Simulation summary

When Ge(Si) in ZnSnSi2O7 [C2] (1-in-6 replacement) is calculated with GGA-PBEsol, the unit-cell edge length a is 6.557 Å, the lattice constant b is 8.373 Å, the cell length c is 4.748 Å, the mean distance between the dopant and its 4 nearest neighbours is 1.762 Å and the change in average atomic volume is 1.411 %. We ran r²SCAN on FeMoPSb [Pm] (remark: doubtful: it includes the strain energy of another functional's geometry) and found that its formation energy is -0.07 eV atom⁻¹. When Sn(In) in InBSb2 [P-4m2] (1-in-8 replacement) is calculated with r²SCAN, the electronic density of states near the Fermi level (within about 0.4 eV) is 0.164 states/eV per atom. We ran PET-OMAD-S+D3(BJ) (machine-learned potential) on CsRbPdCl6 [F-43m] and found that its cell volume per atom is 25.6 Å^3/atom. We ran RPBE on the (100) surface of TiVSi2 [Immm] (5.1 Å film) and found that its electronic density of states near the Fermi level (within about 0.2 eV) is 0.741 states/eV per atom. When ordered W0.5Mo0.5Si2 [Cmme] is calculated with GGA-PBE, the formation energy is -0.41 eV atom⁻¹. Experimentally, HInO2 (Pmn21) has an optical gap of 3.7 eV (at an unstated temperature, by diffuse reflectance, on a powder). We ran HSE06@PBE on HInO2 [Pmn21] and found that its computed band gap E_g is 3.58 eV. We ran GGA-PBE on a (001)-oriented slab of LiAg2 (~14 Å thick ({0001} of the parent hexagonal lattice), outermost Ag replaced by Cd) and found that its computed band gap E_g is 0.00 eV. We ran SevenNet-l3i5 (machine-learned potential) on V(Zr) (q = 0) (site 3 of 3) in Zr6C5N [P-3m1] (36-atom supercell, referenced to the pure elements) and found that its formation enthalpy is 7.85 eV. When the (010) surface of SnGeO4 [Cmmm] (16.4 Å film) is calculated with r²SCAN, the CBM depth below vacuum is 6.31 eV. We ran BLYP on the (11-20) face of ZnSnAsSb [R3m] (t_film = 4.3 Å) and found that its CBM depth below vacuum is 3.97 eV. When the (11-20) face of ordered Cd0.5Hg0.5S [R3m] (t_film = 4.2 Å) is calculated with HSE, the CBM depth below vacuum is 3.86 eV.